Simulation summary

Task: estimate the LDA result for trigonal Al1 B1 P2 (P3m1).
Answer: volume 15.5 Å³ per atom

Q: What does PBEsol give for Ba2ScTaO6 (P4/mmm) (P4/mmm order with 67% unlike pairs)?
A: The bulk modulus is 159 GPa.

Q: What does PET-OMat-S+D3(BJ) (machine-learned potential) give for SnSSe (C2/m) (-2% uniaxial strain along [010])?
A: The energy relative to the unstrained cell is 2.989 meV/atom and the uniaxial stress, positive in tension is -2.042 GPa.

Task: estimate the PBEsol result for monoclinic Al3 As1 Sb2 (Cm).
Answer: hole mass (harmonic mean over directions) 0.189 m_e and energy relative to the Imm2 order 8.040 meV/atom

Task: estimate the r²SCAN result for rhombohedral Ag1 Cu7 O4 (R-3m).
Answer: calculated smallest direct gap 0.707 eV

Task: estimate the PBE result for tetragonal Cu2 Ga1 In1 Te4 (I-4).
Answer: density 5.730 g/cm³, mean distance to the nearest neighbour 2.642 Å, lattice constant a 6.194 Å, lattice constant c 12.42 Å and mean distance from the Te site to its 4 nearest neighbours 2.688 Å

Task: estimate the PET-OMAD-S (machine-learned potential) result for cubic Ba2 O6 Sn1 Ti1 (Fm-3m).
Answer: volume 13.3 Å³ per atom

Task: estimate the PET-MAD-S 1.6 (machine-learned potential) result for trigonal ordered W0.5Mo0.5N (P3m1) (at 4 gigapascals).
Answer: volume 9.9 Å³ per atom

Q: What does PBEsol give for zinc-blende ZnTe?
A: The volume is 27.7 Å³ per atom.
Experiment gives it a volume of 28.08 Å³/atom (diffraction).

Task: estimate the PBEsol result for monoclinic Mg1 O4 Sn3 (Pm).
Answer: mean distance from the Sn site to its 4 nearest neighbours 2.390 Å

Task: estimate the MACE-MPA-0 (machine-learned potential) result for rhombohedral N2 Pb1 Ti1 (R-3m).
Answer: shear modulus (Hill average) 72.67 GPa, Young's modulus (Hill average) 184.3 GPa, elastic constant C11 279.6 GPa, elastic constant C12 94.13 GPa, elastic constant C13 77.20 GPa and elastic constant C33 173.3 GPa

Task: estimate the r2SCAN+rVV10 result for orthorhombic Ge2 O6 Sc1 Ta1 (Pmm2).
Answer: hole mass (harmonic mean over directions) 0.643 m_e

Task: estimate the PBEsol result for tetragonal O2 Pd1 Sr1 (P4/mmm).
Answer: elastic constant C33 142.5 GPa, elastic constant C44 42.81 GPa, Poisson's ratio (Hill average) 0.286, longitudinal speed of sound in a polycrystal 5.487 km/s, transverse speed of sound in a polycrystal 3.005 km/s and elastic Debye temperature 415.4 K

Q: What does LDA give for Sn2SeTe (Amm2) (+1.5% biaxial strain in the (001) plane)?
A: The volume is 28.6 Å³ per atom.

Task: estimate the r²SCAN result for rhombohedral C5 Nb1 Ta2 Ti2 (R3m).
Answer: volume 10.8 Å³ per atom

Q: What does PBE give for monoclinic As6 Ba1 Ni2 Pt2 (C2/c)?
A: The formation energy is -0.53 eV per atom.